DFT-PBEsol run on Lu2O2Se (P-3m1) finished: lowest optical-branch frequency at the BZ center (negative for an imaginary mode) = 101.3 cm^-1, directionally averaged lattice thermal conductivity κL at 300 K = 14.54 W/m-K, basal-plane (⊥ c) lattice thermal conductivity at T = 300 K = 16.55 W/m-K, c-axis lattice thermal conductivity at 300 K = 10.51 W/m-K, Tr(κL)/3 at 300 K with zero isotopic mass variance = 15.03 W/m-K
r²SCAN+rVV10 run on Ni2Ta (P6/mmm, #191), lattice parameters set to MoNi2 values finished: magnetic moment = 0.00 μ_B/atom
DFT-r2SCAN run on GaAl2P3 (P3m1), -3.6% biaxial strain in the (0001) plane, other dimensions held finished: energy relative to the unstrained structure = 41.01 meV atom⁻¹, average in-plane stress (tensile positive) = -9.523 GPa
DFT-PBEsol run on CdZnO2 (I-42d, #122), pressurized to 12 GPa finished: calculated VBM–CBM gap = 0.00 eV
r²SCAN+D4 run on Al2S2BrI (Pmm2) (remark: doubtful) finished: electron effective mass = 0.43 m₀
SevenNet-0+D3(BJ) (machine-learned potential) run on ReCaF6 (R-3, #148) finished: heat of formation = -2.70 eV per atom
PET-OMat-S (machine-learned potential) run on KNa2PS4 (I-42m, #121) finished: incompressibility = 23 GPa
DFT-PBEsol run on CsAuSe3 (C2/c), +3.6% shear strain between [001] and [010] (remark: without LO-TO splitting) finished: top zone-centre optical mode = 236 cm^-1; vs lab value: unstrained CsAuSe3 (C2/c): highest zone-centre phonon 243 cm⁻¹ (powder, far-IR absorption)
DFT (LDA) run on AgAl7 (Fm-3m) finished: mean atomic volume = 15.8 Å^3/atom
PET-MAD-S 1.6 (machine-learned potential) run on Na3H2F (P-3m1) finished: heat of formation = -1.17 eV per atom
DFT-r2SCAN run on B8 barium monoxide finished: mean atomic volume = 20.5 Å^3/atom
r²SCAN+SOC run on BiSbGeO5 (Cm, #8), uniaxial [001] strain of +2.4% finished: energy relative to the unstrained structure = 2.937 meV atom⁻¹, tension-positive uniaxial stress = 2.638 GPa
DFT-r2SCAN run on GaMgZn2Sr (I4mm, #107) finished: calculated VBM–CBM gap = 0.00 eV
vdW-DF-C09 run on CdLiAgO2 (C2/m, #12) finished: calculated VBM–CBM gap = 0.00 eV
DFT-r2SCAN run on AlIn5As6 (R3, #146) finished: electron effective mass = 0.04 m₀
DFT-PBEsol run on SnCdK2S4 (I-42m, #121), pressurized to 1.5 GPa finished: lowest optical-branch frequency at the BZ center (negative for an imaginary mode) = 68.66 cm^-1, orientationally averaged electronic relative permittivity εr,∞ = 5.381, directionally averaged long-wavelength refractive index = 2.320, birefringence Δn (ne − no) = 0.312
vdW-DF3-opt2 run on GaAgSeTe (I2_12_12_1, #24) (remark: doubtful: the gap is so narrow that the bands may be crossed or inverted) finished: calculated VBM–CBM gap = 0.14 eV
HLE17 run on Ga2Se5 (I4/m) finished: harmonic mean of the directional hole effective masses = 0.876 m₀
MACE-MPA-0 (machine-learned potential) run on Na3TeF (Pm-3m, #221), -2.4% biaxial strain in (001), no Poisson relaxation finished: energy relative to the unstrained structure = 7.494 meV atom⁻¹, average in-plane stress (tensile positive) = -2.383 GPa
DFT-PBEsol run on Ag2SrSiS3Se (P1, #1), lattice parameters set to BaAg2SiS3Se values finished: lowest optical-branch frequency at the BZ center (negative for an imaginary mode) = 34.63 cm^-1
SOGGA run on SrCsH2F (P4/mmm, #123) finished: lowest optical-branch frequency at the BZ center (negative for an imaginary mode) = 32.60 cm^-1, orientationally averaged electronic relative permittivity εr,∞ = 3.073, directionally averaged long-wavelength refractive index = 1.753, birefringence Δn (ne − no) = -0.016
PET-OMAD-S (machine-learned potential) run on ZrScRh10 (C2/m) (remark: without LO-TO splitting) finished: top zone-centre optical mode = 256 cm^-1
DFT-PBEsol run on ZnAgAu2 (P4/mmm, #123) finished: C13 = 140.9 GPa, C33 = 152.2 GPa, C44 = 57.01 GPa, Poisson's ratio from the Hill-averaged bulk and shear moduli = 0.418, longitudinal sound velocity vl (polycrystalline) = 3.476 km/s, polycrystalline shear wave velocity = 1.307 km/s
DFT (LDA) run on MnLaSbO6 (P312, #149), -3% biaxial strain in (10-10), no Poisson relaxation finished: maximum site-projected spin moment = 2.822 μB
PET-OMat-S (machine-learned potential) run on AlZn2AgTe4 (I-42m, #121) finished: incompressibility = 42 GPa
CAM-B3LYP+SOC run on Cd2GeSe4 (I-42m, #121), +2.4% biaxial strain in (001), no Poisson relaxation finished: calculated minimum direct band gap = 4.454 eV
WC run on AuNiTe (F-43m, #216) finished: mean atomic volume = 18.7 Å^3/atom
DFT-PBEsol run on Nb3W2Mo (Amm2) finished: lowest optical-branch frequency at the BZ center (negative for an imaginary mode) = 150.4 cm^-1, dimensionless electron–phonon coupling λel-ph = 0.276, electron mean free path at 300 K = 14.77 nm
HISS run on AuTa4 (I4/m, #87), +1% (110) biaxial strain finished: mean atomic volume = 18.0 Å^3/atom
DFT-r2SCAN run on Mg4GeSe5 (I4/m, #87), +1% (001) biaxial strain finished: lowest optical-branch frequency at the BZ center (negative for an imaginary mode) = -53.04 cm^-1, orientationally averaged electronic relative permittivity εr,∞ = 9.602, directionally averaged long-wavelength refractive index = 3.099
DFT-r2SCAN run on Al2MnV (F-43m, #216) (remark: without LO-TO splitting) finished: top zone-centre optical mode = 431 cm^-1
DFT-PBEsol run on MnSi4 (Im-3m, #229), lattice parameters set to MnGe4 values finished: lowest optical-branch frequency at the BZ center (negative for an imaginary mode) = -132.6 cm^-1